Within G0W0 from r²SCAN, ZrTaC$_{2}$ in R$\bar{3}$m, no. 166 (start: r²SCAN) is found to have a quasiparticle residue Z$_{F}$ at the Fermi surface in G₀W₀ starting from r2SCAN of 0.75, a G0W0 band narrowing at the Fermi level (r2SCAN starting point) of -3 % and a r2SCAN+G0W0 occupied QP bandwidth of 7.41 eV.
HfMoN$_{2}$ in Pnma, no. 62 was studied in Boltzmann equation in r²SCAN, where its coherence fraction κ$_{C}$/(κ$_{P}$ + κ$_{C}$) at 300 K from r2SCAN BTE calculations equals 1.05 % and its mean fractional phonon linewidth ⟨Γ/ω⟩ at T = 300 K from r²SCAN equals 1.0 %.
Ga2Te3 in Cc (gap: G0W0, wavelength: 532, pitch: 239, height: 266) was studied in r²SCAN with the gap of G0W0 from r²SCAN, with independent particles, where its n (film, λ = 532 nm) equals 3.83 and its extinction coefficient k of the film at 532 nm equals 0.49.
YNiIn$_{2}$ in Cmcm, no. 63 was studied in r²SCAN+rVV10, where its elastic shear modulus equals 48 GPa and its E equals 124 GPa.
Within DFT (PBEsol), TiV$_{2}$C in P4/nmm, no. 129 is found to have an elastic shear modulus of 70 GPa and an E of 190 GPa.
monoclinic Cu2SiS3 in Cc was studied in HSE06 hybrid DFT, where its calculated bandgap energy equals 2.51 eV. In experiments on it, the band gap is 2.56 eV (powder).
Within r2SCAN meta-GGA, the (100) surface of Sr3SiO in Pnma is found to have an ionization potential (IP) of 1.85 eV.
Within r2SCAN meta-GGA, PtGaGe in F$\bar{4}$3m, no. 216 is found to have a width of the photon-energy range with indefinite permittivity of 0.00 eV, a C* value in CIELAB colour space of 5, a L* of 78, a CIELAB red–green component of 5, a CIELAB yellow-blue coordinate b* of 3 and a lowest plasma energy ħω_p over all polarisations of 6.96 eV.
Within phonons alone in r²SCAN, at 300 K, Ti$_{2}$Mo$_{2}$C$_{3}$ in R$\bar{3}$m, no. 166 (spin-orbit: if heavy) is found to have a resistivity due to electron-phonon scattering at 300 K of 29.70 uOhm cm and an electronic mean free path ℓ at T = 300 K from r²SCAN, with any spin–orbit coupling correction included of 3.8 nm.
MgRh$_{2}$ in Pnma, no. 62 was studied in r²SCAN+rVV10, where its density equals 8.83 g/cm3, its energy above the convex hull of competing phases equals 123 meV atom⁻¹, its E$_{coh}$ equals 4.68 eV per atom and its Fermi-level density of states equals 1.06 per eV per atom.
monoclinic Dy$_{2}$O$_{3}$ in C2/m, no. 12 was studied in r2SCAN meta-GGA, where its formation energy equals -3.88 eV per atom. Measurements on Dy2O3 (Ia-3) find a formation enthalpy of -445.8 kcal/mol (298 K, combustion calorimetry).
chalcopyrite ZnGeP2 in I-42d was studied in Boltzmann equation in r²SCAN+rVV10, where its coherence fraction κ$_{C}$/(κ$_{P}$ + κ$_{C}$) at 300 K from r2SCAN BTE calculations equals 0.48 %, its κ$_{ph}$ anisotropy ratio (max/min, 300 K, r2SCAN-BTE) equals 1.03, its worst-direction phonon thermal conductivity k$_{ph}$ at 300 K (Boltzmann transport, r2SCAN) equals 42.58 W/mK, its mean ratio of phonon line width to phonon frequency at 300 K (DFT-BTE, r2SCAN) equals 0.66 % and its average κ$_{lat}$ (r2SCAN+vdW, 300 K) equals 43.5 W/mK. Measurements on it find a thermal conductivity of 0.35 W/(cm K), or 35 W/(m K) (chalcopyrite, single crystal).
La$_{2}$CoGaO$_{6}$ in R$\bar{3}$, no. 148 was studied in r²SCANh, where its formation energy equals -2.81 eV per atom.
Within r²SCAN, from the Fermi surface, Zr$_{3}$GaC in Pm$\bar{3}$m, no. 221 is found to have a ⟨ħω_p⟩ of 3.42 eV.
Within Boltzmann equation in the hybrid HSE06, BaGd$_{2}$S$_{4}$ in Pnma, no. 62 is found to have a wave-like tunneling fraction of κ$_{L}$ at 300 K from the Boltzmann transport equation with HSE06 of 6.64 % and a HSE06-BTE average phonon linewidth normalized by frequency at 300 K of 2.08 %.
SrCo$_{2}$(PO$_{4}$)$_{2}$ in P$\bar{3}$, no. 147 was studied in r²SCAN+U, where its magnetization M equals 0.00 Bohr magnetons per atom.